Simulation summary

We ran MS-PBEl on rhombohedral TaS2H [#160] and found that its calculated energy gap is 2.17 eV.

When tetragonal WPt3Zn2 [#123] is calculated with HSE06, the bulk modulus K is 207 GPa.

We ran GGA-PBEsol on rhombohedral CdZnIn4O8 [#160] (biaxially strained by +0.8% in the (0001) plane) and found that its calculated energy gap is 0.36 eV.

When Na2Ga2Se3Te [C2] is calculated with GGA-PBEsol, the shear sound speed (polycrystalline) is 1.263 km/s and the Debye temperature Θ_D from the average sound velocity is 140.6 K.

When Co4N [Pm-3m] is calculated with rVV10, the volume is 10.5 Å3/atom.

When monoclinic Hg2MgZn3S6 [#8] is calculated with GGA-PBEsol, the volume is 21.7 Å3/atom.

When R-phase bismuth ferrite is calculated with LAK, the largest atomic spin magnetic moment is 4.021 Bohr magnetons. Experiment gives it an ordered moment of 4.11 μB (rhombohedrally distorted perovskite, single crystal, for Fe).

When YScCu2 [P4/mmm] is calculated with LDA, the calculated energy gap is 0.00 eV.

We ran GGA-PBEsol on YScOSe2 [P4/nmm] and found that its single-crystal elastic constant C33 is 112.3 GPa, its single-crystal elastic constant C44 is 12.09 GPa, its isotropic Poisson ratio (VRH) is 0.333, its longitudinal wave speed c_L in a polycrystal is 4.714 km/s, its shear sound speed (polycrystalline) is 2.358 km/s and its Debye temperature Θ_D from the average sound velocity is 290.0 K.

We ran GGA-PBEsol on rhombohedral MgCd4S2Te3 [#160] and found that its min. optical phonon freq. at Γ (imag. as negative) is 21.88 cm⁻¹.

We ran LDA on trigonal CaNi2LiZn2 [#164] (remark: doubtful: it includes the strain energy of another functional's geometry) and found that its ΔE_f is -0.14 eV atom⁻¹.

When cubic Pb4GeSn3 [#215] is calculated with GGA-PBEsol, the average DOS within approximately ±0.2 eV of the Fermi level is 0.178 states/eV per atom.

When trigonal InAlSb2 [#156] (biaxially strained by +1.5% in the (11-20) plane) is calculated with WC (remark: doubtful: the gap is so narrow that the bands may be crossed or inverted), the calculated E_g (direct) is 0.030 eV.

When cubic aluminum arsenate [#216] is calculated with TASK (remark: doubtful), the direction-averaged hole mass m_h (harmonic mean) is 1.826 mₑ.

We ran HISS on rhombohedral In2Ga2P3As [#160] and found that its volume is 23.2 Å3/atom.

When cubic LiSr4B3N6 [#229] is calculated with r²SCAN, the volume is 14.7 Å3/atom. When LiSr4B3N6 (Im-3m) is measured, the volume is 14.80 Å³/atom (diffraction).

We ran r²SCAN on chalcopyrite MgSiAs2 [I-42d] (+1.5% biaxial strain in the (001) plane) and found that its energy difference ΔE with respect to the unstrained lattice is 2.368 meV per atom and its average in-plane stress (tensile positive) is 1.067 GPa.

When trigonal Hf2SnZrSe8 [#156] is calculated with MS1, the calculated energy gap is 0.66 eV.

We ran GFN1-xTB (tight binding) on orthorhombic Si5C [#44] (under 1.5 GPa pressure) and found that its volume is 17.5 Å3/atom.

When orthorhombic Al4NP2As [#25] (-1% uniaxial strain parallel to [001]) is calculated with HSE06, the calculated energy gap is 1.63 eV.

When cubic Zn2Ge [#225] is calculated with r²SCAN, the ΔE_f is 0.08 eV atom⁻¹.

We ran r²SCAN on trigonal Rb2LiAlF6 [#164] (biaxially strained by -1% in the (11-20) plane) and found that its min. optical phonon freq. at Γ (imag. as negative) is 55.04 cm⁻¹.

When tetragonal Sc2AgGa [#123] is calculated with GGA-PBEsol, the basal-plane ρλ is 11.30 10⁻¹⁶ Ω m², the c-axis resistivity scaling figure of merit (ρ_0λ) is 11.83 10⁻¹⁶ Ω m², the isotropic Poisson ratio (VRH) is 0.314, the longitudinal wave speed c_L in a polycrystal is 4.907 km/s, the shear sound speed (polycrystalline) is 2.557 km/s and the Debye temperature Θ_D from the average sound velocity is 319.9 K.

We ran r²SCAN on rhombohedral titanium(IV) nitride [#166] and found that its D_calc is 4.780 g/cm3, its ⟨d_NN⟩ is 1.992 angstrom, its lattice parameter along the a axis is 3.156 angstrom, its c is 24.11 angstrom and its mean radius of the first coordination shell around the titanium site is 2.036 angstrom.